Calculated properties

PET-OMAD-S (machine-learned potential) run on 2H-CuYO2 finished: G_Hill = 54.94 GPa, Young's modulus E in the Hill approximation = 143.6 GPa, second-order elastic constant C11 = 195.5 GPa, second-order elastic constant C12 = 57.74 GPa, second-order elastic constant C13 = 89.21 GPa, second-order elastic constant C33 = 284.6 GPa
DFT (PBE) run on L12 Pt3Sn [Pm-3m] finished: formation enthalpy = -0.4 eV per atom; vs lab value: formation enthalpy = -200 kJ/mol, or -0.52 eV per atom (give or take 0.022, at 298 K, by direct calorimetry)
DFT (PBEsol) run on marcasite-type ruthenium diarsenide [Pnnm, No. 58] finished: longest center-to-vertex distance in the Ru coordination polyhedron = 2.469 Å
r2SCAN meta-GGA run on antifluorite dimagnesium silicide, under biaxial strain of +0.5% in the (110) plane finished: density = 1.994 g/cm^3, average nearest-neighbor distance = 2.742 Å, min. Mg–1NN distance = 2.742 Å, longest center-to-vertex distance in the Mg coordination polyhedron = 2.753 Å, lattice strain Δd/d_0 of the (110) planes = -0.191 %; vs lab value: unstrained Mg2Si (cubic, Fm-3m): density = 1.94 g/cm³ (298 K)
PBEsol+D3 run on lithium magnesium zinc arsenide Li2MgZnAs2 [P-4m2, No. 115] finished: energy relative to the composition-weighted average of LiZnAs and LiMgAs in their F-43m forms = 16.09 meV atom⁻¹
r2SCAN meta-GGA run on cubic tripotassium bismuthide, P = 1 GPa finished: lattice parameter a = 8.423 Å, density = 3.627 g/cm^3, average nearest-neighbor distance = 3.647 Å, min. K–1NN distance = 3.647 Å, longest center-to-vertex distance in the K coordination polyhedron = 3.647 Å, ΔV/V = -6.267 %; vs lab value: K3Bi (BiF3 type, Fm-3m) at ambient pressure: a = 8.805 Å (high-temperature phase, above 673 K); K3Bi (P63/mmc) at ambient pressure: density = 2.98 g/cm³
PBE+D3 run on boron nitride [F-43m, No. 216], P = 4 GPa finished: calculated band-gap energy = 4.5 eV; vs lab value: BN (cubic, F-43m) at ambient pressure: band gap = 6.0 eV
DFT (PBEsol) run on hcp rhenium (remark: without LO-TO splitting) finished: highest-frequency Γ mode without LO–TO splitting = 115 cm⁻¹